Calculated properties

With PBE0, we obtain for Fe2P in P-62m an isotropic shear modulus of 69.6 GPa, a Young's modulus of a randomly oriented polycrystal of 173 GPa and a Poisson's ratio (polycrystalline average) of 0.246.
Experiment gives Sc (P63/mmc) a shear modulus of 29.1 GPa (CRC handbook value), a Young's modulus of 75.5 GPa (hcp), a Poisson's ratio of 0.279 (α), a C11 of 95 GPa, a C12 of 44.8 GPa (single crystal, 300 K) and a C13 of 29.5 GPa (single crystal, 300 K). With r2SCAN0, we obtain for α-scandium an isotropic shear modulus of 46.0 GPa, a Young's modulus of a randomly oriented polycrystal of 111 GPa, a Poisson's ratio (polycrystalline average) of 0.202, an elastic stiffness constant C11 of 126 GPa, an elastic stiffness constant C12 of 44.0 GPa and an elastic stiffness constant C13 of 16.6 GPa.
Experimentally, Cu3Au (Pm-3m) has a C11 of 190.7 GPa (fcc, single crystal, ordered) and a C12 of 135 GPa (L1_2, single crystal, 298 K). Experimentally, Cu3Au (fcc, Fm-3m) has a Young's modulus of 114.74 GPa (polycrystal). With HSE06 hybrid DFT, we obtain for L12 Cu3Au in Pm-3m an isotropic shear modulus of 42.7 GPa, a Young's modulus of a randomly oriented polycrystal of 116 GPa, a Poisson's ratio (polycrystalline average) of 0.357, an elastic stiffness constant C11 of 164 GPa, an elastic stiffness constant C12 of 121 GPa and an elastic stiffness constant C13 of 121 GPa.
Experimentally, FeAl (Pm-3m) has a Young's modulus of 263 GPa (ordered bcc). With BEEF-vdW, we obtain for B2 iron monoaluminide an isotropic shear modulus of 97.6 GPa, a Young's modulus of a randomly oriented polycrystal of 235 GPa and a Poisson's ratio (polycrystalline average) of 0.205.
With LAK, we obtain for PbFeO(BO3) in Pnma an isotropic shear modulus of 39.9 GPa, a Young's modulus of a randomly oriented polycrystal of 102 GPa, a Poisson's ratio (polycrystalline average) of 0.282, an elastic stiffness constant C11 of 75.8 GPa, an elastic stiffness constant C12 of 40.1 GPa and an elastic stiffness constant C13 of 73.8 GPa.
With r2SCAN meta-GGA, we obtain for zinc blende aluminum phosphide in F-43m an isotropic shear modulus of 51.6 GPa, a Young's modulus of a randomly oriented polycrystal of 130 GPa, a Poisson's ratio (polycrystalline average) of 0.260, an elastic stiffness constant C11 of 137 GPa, an elastic stiffness constant C12 of 67.0 GPa and an elastic stiffness constant C13 of 67.0 GPa.
As measured, Mg2Pb (Fm-3m) has a shear modulus of 28.3 GPa, a Young's modulus of 68.2 GPa, a Poisson's ratio of 0.21, a C11 of 71.7 GPa and a C12 of 22.1 GPa. With rev-vdW-DF2, we obtain for antifluorite magnesium plumbide an isotropic shear modulus of 24.1 GPa, a Young's modulus of a randomly oriented polycrystal of 59.1 GPa, a Poisson's ratio (polycrystalline average) of 0.227, an elastic stiffness constant C11 of 62.3 GPa, an elastic stiffness constant C12 of 22.9 GPa and an elastic stiffness constant C13 of 22.9 GPa.
Calculations on CaB3O3(OH)5·4H2O in P21/c with DFT (PBE) yield an isotropic shear modulus of 16.4 GPa, a Young's modulus of a randomly oriented polycrystal of 40.7 GPa, a Poisson's ratio (polycrystalline average) of 0.240, an elastic stiffness constant C11 of 58.0 GPa, an elastic stiffness constant C12 of 13.6 GPa and an elastic stiffness constant C13 of 15.1 GPa.